DFT results

With r2SCAN+rVV10, we obtain for Na3MgSbSe in P4/nmm a calculated minimum direct band gap of 1.60 eV. Calculations on BaCaSe2 in R-3m with HSE06 yield a calculated minimum direct band gap of 3.31 eV. With HSE06, we obtain for LiSrSF in P4/nmm, #129 a calculated minimum direct band gap of 4.69 eV. With HSE06, we obtain for Ni$_3$B$_{12}$S$_8$ in R$\bar{3}$m, #166 a calculated minimum direct band gap of 1.46 eV. Calculations on monoclinic SiAs in C2/m with HSE06+D3 yield a calculated minimum direct band gap of 1.25 eV, a ρ$_{calc}$ of 4.04 g/cm3 and a decomposition energy ΔE$_d$ (compound minus competing phases) of -32 meV per atom. In experiments on it, the band gap is 1.45 eV (powder, diffuse reflectance) and the density is 3.76 g/cm³. With HSE06, we obtain for Sr$_2$PbHf$_2$O$_7$ (strontium lead hafnium oxide) in I4/mmm, #139 a calculated minimum direct band gap of 4.68 eV. With r²SCAN, we obtain for Cs$_2$BaW$_2$O$_8$ (cesium barium tungsten oxide) in R$\bar{3}$m, #166 a calculated minimum direct band gap of 5.59 eV. Calculations on Li$_5$AgO$_3$ (lithium silver oxide) in C2/m, #12 with r²SCAN yield a calculated minimum direct band gap of 2.87 eV. With HSE06, we obtain for B$_2$AsP in R3m, #160 a calculated minimum direct band gap of 3.76 eV. Calculations on germanium oxide in Pmmn, #59 with HSE06+D3 yield a calculated minimum direct band gap of 4.64 eV and a ρ$_{calc}$ of 5.70 g/cm3. Measurements on GeO2 (amorphous, vitreous) find a density of 3.637 g/cm³ (298 K). Measurements on GeO2 (rutile, P42/mnm) find a band gap of 4.68 eV. Calculations on RaBa$_3$O$_4$ (radium barium oxide) in I$\bar{4}$3m, #217 with HSE06 yield a calculated minimum direct band gap of 3.24 eV. Calculations on lithium zirconium nitride in P$\bar{3}$m1, #164 with r²SCAN yield a calculated minimum direct band gap of 2.81 eV. Calculations on sodium tantalum oxide in R3c, #161 with HSE06 yield a calculated minimum direct band gap of 4.36 eV. When NaTaO3 (perovskite, Pnma) is measured, the band gap is 4.0 eV (powder, solid-state synthesis at 850 °C). Calculations on LiGe$_2$N$_3$ in Cmc2$_1$, #36 with HSE06 yield a calculated minimum direct band gap of 4.38 eV. In the lab, it shows a band gap of 4.16 eV. Calculations on Ag$_2$ZrBr$_6$ (silver zirconium bromide) in R$\bar{3}$, #148 with HSE06 yield a calculated minimum direct band gap of 3.03 eV. With HSE06, we obtain for LiBeN (lithium beryllium nitride) in P2$_1$/c, #14 a calculated minimum direct band gap of 3.22 eV. With HSE06, we obtain for RbBa$_3$(N$_3$)Te$_3$ in P2/m, #10 a calculated minimum direct band gap of 2.49 eV. Calculations on CuBe$_2$AlTe$_4$ (copper beryllium aluminum telluride) in I$\bar{4}$, #82 with HSE06+D3 yield a calculated minimum direct band gap of 2.30 eV, a ρ$_{calc}$ of 5.44 g/cm3 and a decomposition energy ΔE$_d$ (compound minus competing phases) of 12 meV per atom. With HSE06, we obtain for BaMgSbH in P3m1 a calculated minimum direct band gap of 2.74 eV. With r²SCAN, we obtain for Tb$_2$HfN$_2$S$_2$ in R3m, #160 (remark: 4f levels left out) a calculated minimum direct band gap of 1.96 eV. With HSE06+D3, we obtain for ThZnAsN in R$\bar{3}$m, #166 a calculated minimum direct band gap of 1.04 eV and a ρ$_{calc}$ of 8.59 g/cm3. Calculations on SnTe$_3$O$_8$ in Ia$\bar{3}$, #206 with HSE06 yield a calculated minimum direct band gap of 4.65 eV. With HSE06, we obtain for Th2ZnP2O2 in P-4m2 a calculated minimum direct band gap of 0.65 eV. Calculations on CsSmS$_2$ (cesium samarium sulfide) in R$\bar{3}$m, #166 with HSE06 (remark: 4f levels left out) yield a calculated minimum direct band gap of 3.38 eV.